DFT results

Mn₂Ge₃O₈(100) slab [C2/m]
functional: r2SCAN+U+rVV10
electron affinity (semilocal DFT): 2.08 eV
IE (semilocal DFT): 4.35 eV

rhombohedral Ca₃SiO₅(112̄0) slab [R3m]
functional: r2SCAN
remark: from the mean of two faces 1.0 eV apart; a learned potential puts a cut that couldn't be used 0.45 J/m² lower
electron affinity (semilocal DFT): 1.01 eV
IE (semilocal DFT): 4.83 eV

Y(SeO₃)F(011) slab [P2₁/c]
functional: r2SCAN+rVV10
remark: about 0.8 eV more on a face of like energy
electron affinity (semilocal DFT): 2.62 eV
IE (semilocal DFT): 7.41 eV

spinel CdIn₂O₄(100) slab
functional: r2SCAN+rVV10
electron affinity (semilocal DFT): 4.75 eV
IE (semilocal DFT): 6.30 eV

Ho₆OsO₁₂(0001) slab [R3̄]
functional: r2SCAN+rVV10
remark: 4f levels left out
electron affinity (semilocal DFT): 4.80 eV
IE (semilocal DFT): 4.99 eV

Ba₃CrO₆(110) slab [Cmc2₁]
functional: r2SCAN
electron affinity (semilocal DFT): 2.80 eV
IE (semilocal DFT): 3.74 eV

δ-SrSiO₃(001) slab
functional: r2SCAN+rVV10
electron affinity (semilocal DFT): 0.89 eV
IE (semilocal DFT): 6.01 eV

Sr₅V₃O₁₃(101̄1) slab [P6₃/m]
functional: r2SCAN+rVV10
remark: a learned potential puts a cut that couldn't be used 0.10 J/m² lower
electron affinity (semilocal DFT): 4.37 eV
IE (semilocal DFT): 6.25 eV

β-Sr2SiO4 [P21/c], (001) surface
functional: r2SCAN+rVV10
remark: about 1.3 eV more on a face of like energy
electron affinity (semilocal DFT): -0.91 eV
IE (semilocal DFT): 4.51 eV

Hg(SCN)₂(001) slab [C2/m]
functional: r2SCAN+rVV10
electron affinity (semilocal DFT): 3.78 eV
IE (semilocal DFT): 6.27 eV

RhNbO₄(100) slab [I4₁md]
functional: r2SCAN+rVV10
electron affinity (semilocal DFT): 5.06 eV
IE (semilocal DFT): 6.27 eV

CdI2-type ZrSe₂(0001) slab
functional: r2SCAN+rVV10
electron affinity (semilocal DFT): 5.29 eV
IE (semilocal DFT): 5.88 eV
experiment: ZrSe2 (P-3m1): electron affinity 5.02 eV ((001) face, photoemission threshold minus known band gap), ionisation energy 6.12 eV (single crystal, (001) face, photoemission)

wurtzite InAs [P63mc], (10-10) surface
functional: r2SCAN+rVV10
electron affinity (semilocal DFT): 4.69 eV
IE (semilocal DFT): 5.04 eV
experiment: InAs (F-43m): ionisation energy 5.3 eV (photoemission threshold); InAs (cubic, F-43m): electron affinity 4.9 eV

SrBe₃O₄(0001) slab [P6̄2c]
functional: r2SCAN+rVV10
remark: from the mean of two faces 1.7 eV apart
electron affinity (semilocal DFT): 0.84 eV
IE (semilocal DFT): 5.38 eV

Al2O3 [Cc], (010) surface
functional: r2SCAN+rVV10
electron affinity (semilocal DFT): 4.38 eV
IE (semilocal DFT): 8.96 eV
experiment: Al2O3 (phase not stated): electron affinity 1.92 eV

HfSnO₄(100) slab [Cmmm]
functional: r2SCAN+rVV10
electron affinity (semilocal DFT): 4.80 eV
IE (semilocal DFT): 7.87 eV